Simulation summary

Compound	Space group	System	experimental value	Method	Remark	Result
KAg<sub>2</sub>SbSe<sub>4</sub>	#121	-	-	rev-vdW-DF2	without LO-TO splitting	top optical phonon 225 cm⁻¹
BaHfAs2O8	P-3	-	-	DFT-PBEsol	-	volume 15.5 Å³ per atom
hexagonal LiO	P63/mmc	-	optical gap 3.0 eV (powder, 295 K, UV/Vis diffuse reflectance)	DFT-PBEsol	-	calculated smallest direct gap 2.212 eV
CsTaOBrCl<sub>3</sub>	#1	-	-	HSE06+D3(BJ)	-	calculated band gap 3.77 eV
Sn<sub>2</sub>PtSe<sub>6</sub>	#162	-0.75% biaxial strain in the (0001) plane	-	r2SCAN+rVV10	-	lowest optical phonon at the zone centre (negative if imaginary) 55.15 cm⁻¹
InTaSe<sub>4</sub>	#13	+1% uniaxial strain along [100]	-	DFT (r2SCAN)	-	lattice constant a 6.030 Å; lattice constant b 7.655 Å; lattice constant c 6.527 Å; density 6.753 g/cm³; mean distance to the nearest neighbour 2.563 Å; shortest distance from In to its first shell of neighbours 2.668 Å
NbCuIn2	P4/mmm	-	-	hybrid DFT (HSE06)	-	bulk modulus 120 GPa
ordered Sr<sub>2</sub>Zn<sub>0.5</sub>Cd<sub>0.5</sub>Bi<sub>2</sub>	#8	+3.6% biaxial strain in the (001) plane	-	r2SCAN+rVV10	-	calculated band gap 0.27 eV